Q: What does LAK give for SnGaScO5 in P2/m (remark: doubtful: it includes the strain energy of another functional's geometry)?
A: The formation energy is -2.67 eV per atom.

Q: What does DFT (r2SCAN) give for YAl2N3 in P-3m1?
A: The shear modulus (Hill average) is 127.3 GPa, the Young's modulus (Hill average) is 319.8 GPa, the elastic constant C11 is 403.1 GPa, the elastic constant C12 is 145.0 GPa and the elastic constant C13 is 85.96 GPa.

Task: estimate the DFT-PBEsol result for Sr2PbTiO6 in Amm2 (remark: doubtful).
Answer: mean electron effective mass 0.75 electron masses

Measurements on CsI (Pm-3m) find a band gap of 6.37 eV.
Q: What does HSE06@PBE give for CsI in Fm-3m?
A: The calculated band gap is 4.93 eV.

Task: estimate the DFT (r2SCAN) result for SnGe in F-43m (at 4 GPa).
Answer: volume 27.0 Å³ per atom

Task: estimate the MACE-MPA-0 (machine-learned potential) result for MoZrHfN3 in I4mm.
Answer: volume 11.5 Å³ per atom

Q: What does DFT-PBEsol give for MgZnO2 in R3m (remark: without LO-TO splitting)?
A: The highest zone-center phonon frequency is 612 cm⁻¹.

Q: What does PET-OMat-S (machine-learned potential) give for ScNbSn4 in I422 (remark: without LO-TO splitting)?
A: The highest zone-center phonon frequency is 267 cm⁻¹.

Task: estimate the DFT-PBEsol result for Co5N8 in F-43m.
Answer: volume 9.5 Å³ per atom

Q: What does DFT-PBE give for SnZr4Hf3 in Pmm2 (under uniaxial strain of +4.5% in the [001] direction, other dimensions fixed)?
A: The mean distance to the nearest neighbour is 3.160 Å, the shortest distance from Hf to its first shell of neighbours is 3.148 Å and the longest distance from Hf to its first shell of neighbours is 3.363 Å.

Task: estimate the PET-MAD-S 1.6 (machine-learned potential) result for WIrO6 in P4/mmm (+1% biaxial strain in the (100) plane, other dimensions held).
Answer: energy relative to the unstrained cell 4.107 meV/atom and mean in-plane stress, positive in tension 4.833 GPa

Task: estimate the rVV10 result for MoZrLi2O4 in P-6m2 (biaxially strained by +1.5% in the (0001) plane).
Answer: calculated band gap 0.00 eV

Measurements on C (diamond, Fd-3m) find a highest zone-centre phonon of 1332 cm⁻¹ (single crystal, T2g, Raman).
Q: What does PBE+rVV10L give for C in R-3m (remark: without LO-TO splitting)?
A: The highest zone-center phonon frequency is 1575 cm⁻¹.

Task: estimate the GLLB-SC result for Rb2SBr3I3 in R3m (+4.5% [0001]/[1-100] shear strain).
Answer: calculated smallest direct gap 1.660 eV

Q: What does WC give for a sheet of BiSbSe2Te?
A: The mean in-plane Young's modulus of the sheet is 59.85 N/m.

Task: estimate the DFT-PBEsol result for RhAl in R-3m.
Answer: density of states within about 0.2 eV of the Fermi level 0.691 states/eV per atom, mean Fermi velocity 5.339 10⁵ m/s and energy relative to the P3m1 structure -335.5 meV/atom

Task: estimate the DFT-PBE result for W3AlC2 in P63/mmc (on the lattice of Ta3AlC2).
Answer: density of states within about 0.4 eV of the Fermi level 0.684 states/eV per atom

Q: What does DFT-PBEsol give for InYN2 in C2/m (C2/m atomic arrangement)?
A: The mean electron effective mass is 0.10 electron masses.

When unstrained SnZnO3 (R-3) is measured, the optical gap is 3.7 eV (at an unstated temperature, by optical absorption).
Q: What does HSE06@PBE give for ilmenite SnZnO3 (biaxially strained by +1% in the (0001) plane)?
A: The calculated smallest direct gap is 3.257 eV.

Q: What does DFT (LDA) give for ordered Si0.5Ge0.25Sn0.25 in Pmm2 (remark: without LO-TO splitting)?
A: The highest zone-center phonon frequency is 453 cm⁻¹.

Q: What does DFT-PBEsol give for a sheet of In2PBr (biaxially strained in plane by +2.4%) (remark: doubtful: the k-points may have missed a band edge, or a crossing of bands)?
A: The ionization potential is 5.69 eV.

Q: What does DFT-PBE give for Cd4Be3SeTe6 in R3m?
A: The calculated smallest direct gap is 0.723 eV.

Task: estimate the rev-vdW-DF2 result for TiPbS3 in R3m (under uniaxial strain of +3% in the [11-20] direction, other dimensions fixed).
Answer: mean distance to the nearest neighbour 2.535 Å, shortest distance from Pb to its first shell of neighbours 2.640 Å and longest distance from Pb to its first shell of neighbours 2.649 Å

Q: What does PET-OMAD-S (machine-learned potential) give for cubic spinel Ge3N4?
A: The energy relative to the P63/m structure is 47.95 meV/atom.